silver indium diselenide (R-3m), +1.5% biaxial strain parallel to (11-20)
functional: DFT (r2SCAN)
atomic volume: 23 Å³/atom
measured: unstrained AgInSe2 (I-42d): volume 27.00 Å³/atom (diffraction)

GaInAg2Se2Te2 (C2)
functional: r2SCAN+D3(BJ)-ATM
atomic volume: 29 Å³/atom

ScPtPd2 (P4/mmm), at 15 GPa
functional: PET-OMat-S (machine-learned potential)
atomic volume: 15 Å³/atom

CdLiCsSe2 (I-4m2)
functional: LAK
atomic volume: 30 Å³/atom

ScGaAl2N4 (P3m1)
functional: DFT (r2SCAN)
atomic volume: 12 Å³/atom

SnC6Si (P3m1)
functional: PET-OMat-S (machine-learned potential)
atomic volume: 9 Å³/atom

TiZn2Sb (P4/mmm)
functional: r2SCAN+SOC
atomic volume: 17 Å³/atom

NaInH4 (Cmcm)
functional: r2SCAN+D3(BJ)-ATM
atomic volume: 14 Å³/atom

SiGe (Fmmm)
functional: GFN1-xTB (tight binding)
atomic volume: 24 Å³/atom

SnAu2BaS4 (I222)
functional: DFT (r2SCAN)
atomic volume: 27 Å³/atom

InGaZnO4 (R3m), +1.5% uniaxial strain along [1-100]
functional: DFT (r2SCAN)
atomic volume: 12 Å³/atom

Au4CaBaSi4 (Cmmm)
functional: DFT (PBEsol)
atomic volume: 20 Å³/atom

RuBaP (P4/nmm)
functional: AM05
atomic volume: 25 Å³/atom

GaYSr (P4/nmm)
functional: AM05
atomic volume: 31 Å³/atom

AlGaScN3 (I4mm)
functional: DFT (PBEsol)
atomic volume: 10 Å³/atom

CdGe2I6 (C2/m)
functional: r2SCAN+rVV10
atomic volume: 36 Å³/atom

Sn2CuAuPd (P3m1)
functional: BEEF-vdW
atomic volume: 20 Å³/atom

MgAuZn2Se4 (I-42m)
functional: DFT (r2SCAN)
atomic volume: 24 Å³/atom

ZnLuNO (Pmma)
functional: DFT (r2SCAN)
atomic volume: 13 Å³/atom

Al5PAs3Sb (Imm2)
functional: PET-MAD-S 1.6+D3(BJ) (machine-learned potential)
atomic volume: 23 Å³/atom

Ni2Co (I4/mmm), +1% biaxial strain parallel to (001)
functional: EAM (force field)
atomic volume: 12 Å³/atom

AuHfTi (P4/nmm)
functional: SevenNet-0 (machine-learned potential)
remark: doubtful: it relaxed to a cell whose proportions differ from the given one's by over 8%
atomic volume: 19 Å³/atom

LaPtGe3 (I4mm)
functional: MACE-MPA-0 (machine-learned potential)
atomic volume: 21 Å³/atom

ZrNiZnAl (P-3m1)
functional: DFT (PBEsol)
atomic volume: 15 Å³/atom